First-principles data

InGaPSb (Cm)
functional: SevenNet-l3i5 (machine-learned potential)
V/N: 28.0 A^3/atom

L10 CoNi (#123), under 15 GPa
functional: MEAM (force field)
V/N: 10.3 A^3/atom

YScTi2O7 (#5), uniaxial strain ∥ [100]: +2%
functional: SevenNet-l3i5 (machine-learned potential)
V/N: 14.3 A^3/atom

Sr2CaTi3O9 (#65), uniaxial strain ∥ [010]: +1%
functional: MACE-MPA-0 (machine-learned potential)
V/N: 12.2 A^3/atom

caesium-I
functional: PET-OMat-S (machine-learned potential)
V/N: 114.7 A^3/atom
measured: volume = 110.45 Å³/atom (5 K, diffraction)

TaCoAl (#65), under 3 GPa
functional: PBEsol
V/N: 13.7 A^3/atom

ordered CdSe0.5Te0.5 (#115), -2.4% isotropic strain within the (001) plane
functional: PET-OMAD-S+D3(BJ) (machine-learned potential)
V/N: 29.6 A^3/atom

Li (Fm-3m)
functional: PBE+D3
V/N: 18.9 A^3/atom
measured: volume = 21.35 Å³/atom (diffraction)